DFT results

## tetragonal Tl2HgSnSe4 (space group I-42m), temperature: 300, carriers: holes, doping: 19
r²SCAN's bands with HSE06's correction to the gap (with spin-orbit coupling) results
calculated band gap including spin-orbit coupling: 1.05 eV
measured: band gap 1.26 eV

## SrCr2S4 (space group Imma)
r²SCAN results
ρ_calc: 3.63 g/cc
cohesive energy per atom: 4.30 eV/atom

## Fe3W3O8 (space group C2)
r²SCAN+U results
cell volume per atom: 12 Å³/atom

## monoclinic KCuI3 (space group C2/m)
HSE06 results
calculated bandgap: 0.7 eV

## hexagonal CaZnOS (space group P6_3mc)
HSE06 results
calculated direct band gap: 4.11 eV
measured: band gap 3.7 eV (hexagonal)

## hexagonal LuBeSi (space group P6_3/mmc)
GGA-PBE results
shear modulus of elasticity: 87.1 GPa
E: 202 GPa

## tetragonal AgMn2FeSe4 (space group I-4)
r²SCAN results
ΔEf: -0.6 eV/atom

## tetragonal MgBe(SO4)2 (space group P-4)
r²SCAN results
net magnetization: 0.0 Bohr magnetons per atom

## tetragonal CrAsO4 (space group P-42_1m)
r²SCAN+U results
ρ_calc: 5.54 g/cc
energy relative to competing phases: 18 meV/atom

## rhombohedral Li2HfTeO6 (space group R3)
DD-r²SCANH with spin-orbit coupling results
excess of the smallest direct bandgap over the fundamental bandgap at the DD-r2SCANH level: 0.38 eV

## triclinic Tl4TeO5 (space group P-1)
r²SCAN+rVV10 results
ρ_calc: 9.44 g/cc
energy relative to competing phases: 11 meV/atom
cohesive energy per atom: 3.59 eV/atom

## GaAlO3 (space group P63/mmc)
HSE06 results
ΔEf: -2.5 eV/atom

## orthorhombic SrMnSbAs (space group Imm2)
r²SCAN+rVV10 results
net magnetization: 0.0 Bohr magnetons per atom

## tetragonal Na2MgGeS4 (space group I-4)
HSE06 results
calculated bandgap: 4.0 eV

## YbTa2O6 (space group P-31m)
r²SCAN results
ΔEf: -3.2 eV/atom

## cinnabar-type HgSe
r²SCAN+rVV10 results
cell volume per atom: 26 Å³/atom
measured: HgSe (F-43m): volume 28.07 Å³/atom (diffraction)

## monoclinic AgBiSn2Se4 (space group P2/m)
HSEsol results
cell volume per atom: 25 Å³/atom

## Th2Fe12Co3Ga2 (space group R-3m)
r²SCAN results
cell volume per atom: 14 Å³/atom

## monoclinic Li2CoO3 (space group C2/m)
r²SCAN results
ΔEf: -1.7 eV/atom

## Ra4Bi3O10 (space group I4/mmm)
r²SCAN results
ΔEf: -2.0 eV/atom

## monoclinic Tl2TeO3 (space group P2_1/c)
r²SCAN+rVV10 results
calculated direct band gap: 2.18 eV

## NdMnReO6 (space group P312)
r²SCAN+U results
remark: 4f levels left out
calculated direct band gap: 0.47 eV

## orthorhombic Ca3LaSbTe3 (space group Pmma)
r²SCAN results
calculated bandgap: 0.6 eV

## CrTiO4 (space group Cmmm)
GGA-PBE results
shear modulus of elasticity: 107 GPa
E: 274 GPa

## rhombohedral Cs4AgBiSe (space group R3m)
HSE06 results
calculated bandgap: 0.8 eV

## rhombohedral YOF (space group R-3m)
the Bethe-Salpeter equation (on r²SCAN's bands) results
BSE-calculated electron–hole binding energy of the lowest-lying spin-singlet exciton: 1.255 eV
energy of the first bright exciton relative to the lowest singlet exciton: 329 meV
first bright exciton's total oscillator strength: 0.15 per nm³
oscillator strength f of the lowest-energy bright exciton, maximized over light polarization: 0.5 per nm³
singlet–triplet energy gap ΔEST: 85.7 meV

## Mo3B2S9 (space group P-62m)
HSE06 results
calculated bandgap: 1.4 eV

## HoAu4 (space group Pmm2)
GGA-PBE results
energy relative to competing phases: 23 meV/atom

## hexagonal Ti9Be4B8Te3 (space group P-62m)
r²SCAN results
compression modulus: 164 GPa

## orthorhombic NaBF4 (space group P2_12_12_1)
r²SCAN results
ρ_calc: 2.64 g/cc
energy relative to competing phases: 8 meV/atom
cohesive energy per atom: 4.97 eV/atom
measured: NaBF4 (ferruccite, Cmcm): density 2.4 g/cm³

## MgPt(CN)2 (space group Amm2)
r²SCAN results
ΔEf: -0.2 eV/atom

## trigonal Rb3LiFeMoO8 (space group P3m1)
r²SCAN+U results
net magnetization: 0.0 Bohr magnetons per atom